With PBE0@PBE, we obtain for ilmenite-type MgGeO3 (R-3) a computed smallest direct gap of 6.568 eV. In the lab, MgGeO3 (Pbca) shows an optical gap of 5.68 eV (polycrystal, 295 K, diffuse reflectance).

Calculations on tetragonal O₆OsTc (P4/mmm) (under an applied pressure of 4 GPa) with PET-MAD-S 1.6 (machine-learned potential) yield a mean atomic volume of 13 Å3/atom.

Calculations on orthorhombic Hf₂O₆Sn (C222) with MACE-MPA-0 (machine-learned potential) (remark: without LO-TO splitting) yield an ω_max(Γ) of 870 1/cm.

With GW (G0W0@PBE), we obtain for marcasite-type ruthenium diphosphide (under uniaxial strain of +1% in the [100] direction) a computed smallest direct gap of 1.365 eV.